Within HSE06, HgBeSe2 (I-42d) is found to have a theoretical direct band gap of 1.86 eV and a theoretical band gap with SOC of 1.76 eV.

Within HSE06, calcium metagermanate wollastonite is found to have a theoretical direct band gap of 5.55 eV.

Within HSE06, NiGeTeO6 (P42nm) is found to have a theoretical direct band gap of 2.86 eV, a D_calc of 6.42 g/cm³ and an E_hull (compound itself excluded from the hull) of -5 meV per atom.

Within HSE06, Ca3Cu4MgN4 (P-4m2) is found to have a theoretical direct band gap of 1.45 eV.

vysotskite (palladium sulfide) was studied in HSE06, where its theoretical direct band gap equals 1.10 eV, its theoretical band gap with SOC equals 0.89 eV, its D_calc equals 6.68 g/cm³ and its E_hull (compound itself excluded from the hull) equals 18 meV per atom. In the lab, PdS (P42/m) shows a band gap of 1.6 eV and a density of 6.6 g/cm³ (B34).

molybdenum trioxide (MoO3) (I23) was studied in HSE06, where its theoretical direct band gap equals 2.79 eV. As measured, MoO3 (orthorhombic alpha-MoO3, Pnma) has a smallest direct gap of 3.2 eV (nanostructure, diffuse reflectance spectroscopy).

InGaSe3 (R3m) was studied in HSE06, where its theoretical direct band gap equals 1.27 eV.

sulvanite-type copper vanadium telluride was studied in HSE06, where its theoretical direct band gap equals 1.34 eV and its theoretical band gap with SOC equals 0.99 eV.

Within r²SCAN, ZnHfSiO4F2 (Pna21) is found to have a theoretical direct band gap of 5.55 eV and a theoretical band gap with SOC of 5.55 eV.

Ca14Ti13H2O39 (Pm) (NSP calculation) was studied in r2SCAN+U, where its theoretical direct band gap equals 2.63 eV.

AgSi2P3 (Cmc21) was studied in HSE06, where its theoretical direct band gap equals 1.82 eV and its theoretical band gap with SOC equals 1.72 eV.

Within r2SCANh, Cd2Zn2PS2Br (P21) is found to have a theoretical direct band gap of 1.73 eV, a D_calc of 4.56 g/cm³ and an E_hull (compound itself excluded from the hull) of 68 meV per atom.

SrNdAlGeO6 (R3) was studied in HSE06 (remark: 4f levels left out), where its theoretical direct band gap equals 5.56 eV and its theoretical band gap with SOC equals 5.51 eV.

SbSiTe3 (R-3) was studied in HSE06+D3, where its theoretical direct band gap equals 0.71 eV and its D_calc equals 5.94 g/cm³. Measurements on SbSiTe3 (R-3) find a band gap of 0.6 eV (powder, optical absorption edge).

Within HSE06+D3, Cd5Zn(SH)S5Cl (Cmc21) is found to have a theoretical direct band gap of 2.41 eV, a theoretical band gap with SOC of 2.41 eV, a D_calc of 4.61 g/cm³ and an E_hull (compound itself excluded from the hull) of 19 meV per atom.

Within HSE06, HZO (HfZrO4) (P21/c) is found to have a theoretical direct band gap of 5.39 eV.

CdI2-type germanium disulfide was studied in HSE06, where its theoretical direct band gap equals 2.03 eV and its theoretical band gap with SOC equals 1.44 eV. In the lab, GeS2 (amorphous) shows an optical gap of 3.15 eV.

LuMgAlO4 (Pnma) was studied in HSE06, where its theoretical direct band gap equals 5.91 eV and its theoretical band gap with SOC equals 5.87 eV.

KBaZrTaO6 (F-43m) was studied in HSE06, where its theoretical direct band gap equals 4.14 eV.

Na2SbAsTe4 (P2/m) was studied in HSE06, where its theoretical direct band gap equals 1.32 eV and its theoretical band gap with SOC equals 0.79 eV.

HfTa2O3(PO4)2F2 (Pc) was studied in HSE06, where its theoretical direct band gap equals 5.20 eV and its theoretical band gap with SOC equals 5.13 eV.

Within r2SCANh, sodium bismuth sulfide (NaBiS2) (P41212) is found to have a theoretical direct band gap of 1.98 eV and a D_calc of 5.11 g/cm³. Measurements on NaBiS2 (alloy, Fm-3m) find a band gap of 1.4 eV (nanostructure, optical absorption).

Within HSE06, alpha-gallium phosphate (P3121) is found to have a theoretical direct band gap of 6.77 eV, a D_calc of 3.42 g/cm³ and an E_hull (compound itself excluded from the hull) of 7 meV per atom. Measurements on it find a band gap of 7.1 eV and a density of 3.57 g/cm³ (α-quartz homeotype, single crystal, 298 K).

K2TaNbO6 (P4/mmm) was studied in HSE06, where its theoretical direct band gap equals 3.36 eV, its theoretical band gap with SOC equals 2.91 eV, its D_calc equals 5.89 g/cm³ and its E_hull (compound itself excluded from the hull) equals 7 meV per atom. When KTa0.5Nb0.5O3 (alloy) is measured, the band gap is 3.6 eV.